Calculated properties

Task: estimate the r2SCAN+rVV10 result for CsHgSbSe3 (space group No. 9).
Answer: formation enthalpy -0.64 eV atom⁻¹

Task: estimate the optB86b-vdW result for Ge2As2Te5 (space group No. 164).
Answer: formation enthalpy -0.04 eV atom⁻¹

Q: What does r2SCAN meta-GGA give for Ni7CuP16 (space group P-1)?
A: The formation enthalpy is -0.36 eV atom⁻¹.

Q: What does r2SCAN meta-GGA give for CsCrSbO6 (space group No. 11)?
A: The formation enthalpy is -1.80 eV atom⁻¹.

Q: What does rev-vdW-DF2 give for LiHF2 (space group No. 166)?
A: The formation enthalpy is -2.39 eV atom⁻¹.
Measurements on LiHF2 (R-3m) find a formation enthalpy of -942.5 kJ/mol, or -2.442 eV/atom (298.15 K, National Bureau of Standards evaluation of thermochemical data).

Task: estimate the r2SCAN meta-GGA result for CsAu2GaAl (space group No. 129).
Answer: formation enthalpy -0.28 eV atom⁻¹

Q: What does r2SCAN meta-GGA give for CuGaGe (space group F-43m)?
A: The formation enthalpy is 0.03 eV atom⁻¹.

Task: estimate the r2SCAN meta-GGA result for Ra2LaTaO6 (space group No. 166).
Answer: formation enthalpy -3.19 eV atom⁻¹

Q: What does r2SCAN meta-GGA give for Ti5CoGa4 (space group No. 123)?
A: The formation enthalpy is -0.47 eV atom⁻¹.

Task: estimate the r2SCAN+rVV10 result for AuAlGeTe3 (space group No. 160).
Answer: formation enthalpy -0.10 eV atom⁻¹

Q: What does vdW-DF-cx give for PbSnS2 (space group No. 31)?
A: The formation enthalpy is -0.52 eV atom⁻¹.

Task: estimate the optB86b-vdW result for Ba2P (space group No. 166).
Answer: formation enthalpy -0.88 eV atom⁻¹